Simulation summary

1. WMo2Pt (space group P4/mmm, #123): LDA volume 14.9 Å3/atom
2. Nb2Ta2GeSi (space group P4mm, #99): r²SCAN volume 16.9 Å3/atom
3. LaRu2P2 (space group I4/mmm): PBEsol volume 17.1 Å3/atom
4. SnTe2 (space group P-3m1, #164): BEEF-vdW volume 32.9 Å3/atom
5. InSe (space group I4/mmm, #139): r²SCAN volume 32.7 Å3/atom
6. Si2Al (space group P4/mmm, #123): MACE-MPA-0 (machine-learned potential) volume 15.8 Å3/atom
7. K4H2ClBr (space group P2/m, #10), (001) biaxial strain, ε = -3%: PBEsol volume 26.6 Å3/atom
8. AlGaSnI6 (space group R3, #146): r2SCAN+D3(BJ) volume 41.0 Å3/atom
9. Sr2Se3 (space group I41md), at 2 GPa: HSE06 volume 27.1 Å3/atom
10. ZrRhSb (space group F-43m): optPBE-vdW volume 21.3 Å3/atom
11. SbNbO4 (space group I41/a, #88): MS-B86bl volume 12.9 Å3/atom [experiment: SbNbO4 (Pna21): volume = 13.47 Å³/atom (diffraction)]
12. Ga2Se2S3 (space group C2/m, #12): MACE-MPA-0+D3(BJ) (machine-learned potential) volume 22.7 Å3/atom
13. ScBi3Se4Te2 (space group Cm, #8): rVV10 volume 30.9 Å3/atom
14. NbInO2 (space group R-3m, #166): PBEsol volume 14.1 Å3/atom
15. Ti2MoAu (space group P4/mmm, #123): vdW-DF-cx volume 16.0 Å3/atom
16. ReB3 (space group R-3m, #166): PBEsol volume 9.0 Å3/atom